Calculated properties

At the DFT-HSE06 level, F₁₁NTa₂Zn₂ [Cmmm] shows a theoretical smallest valence-to-conduction band separation at the same k-point of 4.93 eV, a theoretical electronic band gap E_g with SOC included of 4.82 eV, a D_calc of 4.69 g/cm³ and an energy above the convex hull of competing phases of 24 meV atom⁻¹.
According to DFT-HSE06, Ag₃AsMg₂O₆ [C2/m] has a theoretical smallest valence-to-conduction band separation at the same k-point of 2.18 eV and a theoretical electronic band gap E_g with SOC included of 2.16 eV.
At the DFT-HSE06 level, NbO₇Y₃ [C222₁] shows a theoretical smallest valence-to-conduction band separation at the same k-point of 4.66 eV and a theoretical electronic band gap E_g with SOC included of 4.41 eV.
At the DFT-HSE06 level, Cd₂SiO₄ (cadmium orthosilicate) [R-3] shows a theoretical smallest valence-to-conduction band separation at the same k-point of 3.35 eV and a theoretical electronic band gap E_g with SOC included of 3.34 eV.
According to DFT-HSE06, Ag₂HgO₄Ti [P2/c] has a theoretical smallest valence-to-conduction band separation at the same k-point of 2.31 eV, a theoretical electronic band gap E_g with SOC included of 2.23 eV, a D_calc of 7.40 g/cm³ and an energy above the convex hull of competing phases of 67 meV atom⁻¹.
At the r²SCAN+U level, IrO₆Sr₂V [I4/m] shows a theoretical smallest valence-to-conduction band separation at the same k-point of 0.52 eV.
At the DFT-HSE06 level, Bi₂InLuS₆ [Pmn2₁] shows a theoretical smallest valence-to-conduction band separation at the same k-point of 2.28 eV and a theoretical electronic band gap E_g with SOC included of 1.84 eV.
According to DFT-HSE06, RaSi3O7 [P21] has a theoretical smallest valence-to-conduction band separation at the same k-point of 6.39 eV, a theoretical electronic band gap E_g with SOC included of 6.31 eV, a D_calc of 4.05 g/cm³ and an energy above the convex hull of competing phases of 20 meV atom⁻¹.
At the DFT-HSE06 level, Ca₂O₁₂Si₃ThZn₂ [I4₁/acd] shows a theoretical smallest valence-to-conduction band separation at the same k-point of 5.28 eV.
At the DFT-HSE06 level, Al₁₁O₁₈Rb₃ [C2/m] shows a theoretical smallest valence-to-conduction band separation at the same k-point of 4.90 eV.
At the DFT-HSE06 level, Cl₆Ge₂H₄NTl [Pc] shows a theoretical smallest valence-to-conduction band separation at the same k-point of 3.66 eV.
At the DFT-HSE06 level, Al₃Ba₄FN₂O₁₇SiSr₄Y₄ [Cm] shows a theoretical smallest valence-to-conduction band separation at the same k-point of 3.77 eV and a theoretical electronic band gap E_g with SOC included of 3.75 eV.
At the DFT-HSE06 level, Se₃ZnZr [P-3m1] shows a theoretical smallest valence-to-conduction band separation at the same k-point of 1.77 eV and a theoretical electronic band gap E_g with SOC included of 1.16 eV.
According to DFT-r2SCAN, CsCu₂Se₄V [Ama2] has a theoretical smallest valence-to-conduction band separation at the same k-point of 1.22 eV.
At the DFT-r2SCAN level, La₂O₃ (lanthanum oxide) [Pbcn] shows a theoretical smallest valence-to-conduction band separation at the same k-point of 4.44 eV. In the lab, La2O3 (C-form, Ia-3) shows an optical gap of 5.6 eV (film, onset of strong absorption, UV absorption edge).
At the DFT-HSE06 level, Li4Sr3Mg2Sb2S4 [P-3m1] shows a theoretical smallest valence-to-conduction band separation at the same k-point of 2.15 eV and a theoretical electronic band gap E_g with SOC included of 1.58 eV.
According to DFT-HSE06, half-Heusler TiCoSb [F-43m] has a theoretical smallest valence-to-conduction band separation at the same k-point of 2.39 eV.
According to DFT-HSE06, AcAlN₂ [P2₁/c] has a theoretical smallest valence-to-conduction band separation at the same k-point of 3.55 eV and a theoretical electronic band gap E_g with SOC included of 3.52 eV.
According to r²SCAN+U+rVV10, Co(H₂PO₂)Cl·H₂O [Pbca] has a theoretical smallest valence-to-conduction band separation at the same k-point of 3.70 eV.
At the DFT-HSE06 level, Ca(N₃)₂ (calcium azide) [Fddd] shows a theoretical smallest valence-to-conduction band separation at the same k-point of 4.77 eV.
At the DFT-HSE06 level, FeP₆Pt [Pn-3] shows a theoretical smallest valence-to-conduction band separation at the same k-point of 0.50 eV.
According to DFT-HSE06, CsBa2La4Al3Ti2Ta2O22 [P21/c] has a theoretical smallest valence-to-conduction band separation at the same k-point of 2.71 eV.
According to DFT-HSE06, In2(CN2)3 [P63/mcm] has a theoretical smallest valence-to-conduction band separation at the same k-point of 1.79 eV and a theoretical electronic band gap E_g with SOC included of 1.76 eV.
At the DFT-HSE06 level, β-lead(II) oxide [Pbcm] shows a theoretical smallest valence-to-conduction band separation at the same k-point of 3.14 eV and a theoretical electronic band gap E_g with SOC included of 2.83 eV. Measurements on PbO (Pbcm) find a band gap of 2.8 eV (massicot (β), approximate value). Measurements on PbO (P4/nmm) find a smallest direct gap of 2.84 eV (300 K, optical absorption).
According to DFT-HSE06, N₄SiSnZn₂ [Pmn2₁] has a theoretical smallest valence-to-conduction band separation at the same k-point of 2.59 eV and a theoretical electronic band gap E_g with SOC included of 2.59 eV.
According to DFT-HSE06, Mg₂S₃Se₅Sn₃ [P2₁3] has a theoretical smallest valence-to-conduction band separation at the same k-point of 1.45 eV.
At the DFT-HSE06 level, ZnBe3Te4 [I-42m] shows a theoretical smallest valence-to-conduction band separation at the same k-point of 2.75 eV and a theoretical electronic band gap E_g with SOC included of 2.44 eV.
At the DFT-HSE06 level, SiSe₂ (silicon diselenide) [I-42d] shows a theoretical smallest valence-to-conduction band separation at the same k-point of 3.31 eV.
At the DFT-HSE06 level, Ba₃Nb₂O₁₂Ti₂ [Pn-3m] shows a theoretical smallest valence-to-conduction band separation at the same k-point of 3.11 eV, a D_calc of 5.83 g/cm³ and an energy above the convex hull of competing phases of 67 meV atom⁻¹.
At the DFT-HSE06 level, Al₂Ge₅O₁₃ [C2/c] shows a theoretical smallest valence-to-conduction band separation at the same k-point of 4.90 eV.
At the r²SCAN+U+rVV10 level, Fe₅Li₃Na₂O₁₀ [P2₁/m] shows a theoretical smallest valence-to-conduction band separation at the same k-point of 2.10 eV.
According to DFT-HSE06, Br₂F₂Pt [Pmna] has a theoretical smallest valence-to-conduction band separation at the same k-point of 2.01 eV and a theoretical electronic band gap E_g with SOC included of 1.70 eV.